Formula, Symmetry, System, experimental value, Functional, Remark, net magnetic moment μ [μB per atom]
monoclinic Fe3Se4, #12, "AFM, alternating (010) planes", Fe3Se4 (C2/m): saturation moment per atom = 0.09857 μB (experimental value quoted from Adachi 1961), PBEsol, -, 0.00
tetragonal FeCo3, #123, (100)-plane biaxial strain: +1%, -, PW91, -, 1.89
monoclinic Fe3Co3Pd2Ni4, #8, +3.6% strain applied along the [100] axis, -, PW91, -, 1.38
CoPd2Ni, P2/m, -, -, optB88-vdW, -, 0.79
trigonal Zn2NiO3, #164, -, -, LDA, -, 0.00
orthorhombic Sm2Te3, #62, -, -, LDA, -, 2.11
A-site-ordered spinel CuInCr4S8, -, -, -, rSCAN, -, 0.86
orthorhombic NaCrV2O6, #35, -, -, r2SCAN, -, 0.50
LiMnNBr, P-6m2, at 4 GPa, -, r2SCAN, -, 0.88
orthorhombic MoGeO4, #65, -, -, PBEsol, -, 0.00
LaFe4Sb12, Im-3, -, -, PBEsol, -, 0.05
orthorhombic RuPd2Co3Si3, #38, +0.75% shear deformation between [001] and [100], -, PBEsol, -, 0.23
TaNbCo4, P-6m2, -, -, r2SCAN, doubtful, 0.79
monoclinic MnVS3, #5, at the lattice parameters of MnPS3, -, rev-vdW-DF2, -, 0.00
monoclinic LiInMn4O10, #6, -, -, r2SCAN, -, 0.75
cubic CrSe, #225, pressurized to 3 GPa, -, PBE, -, 1.90
IrCo, R-3m, "+2.4% uniaxial strain along [0001], other dimensions held", -, PBEsol, -, 0.00
tetragonal ScTaFe3Pt3, #115, (001)-plane biaxial strain: +2%, -, LDA, -, 0.71
orthorhombic PbRuO3S, #38, -, -, PBE, -, 0.23
rhombohedral NaY2FeO6, #148, "uniaxial [0001] strain of +3%, laterally clamped", -, PBEsol, -, 0.30
hexagonal CrTe, -, +2% biaxial (0001) strain at constant perpendicular cell length, "unstrained CrTe (hexagonal pyrrhotite structure, P63/mmc): saturation moment per atom = 1.2 μB (0 K)", r2SCAN, not the ground state, 0.00
RhCo11, Pmm2, +3% biaxial strain in the (100) plane, -, PBEsol, -, 1.53
monoclinic CdCrO2, #11, -, -, PBEsol, -, 0.87
cubic HfFe2, #227, -, net moment = 1.12 μB/atom (at 4.2 K), r2SCAN, -, 1.22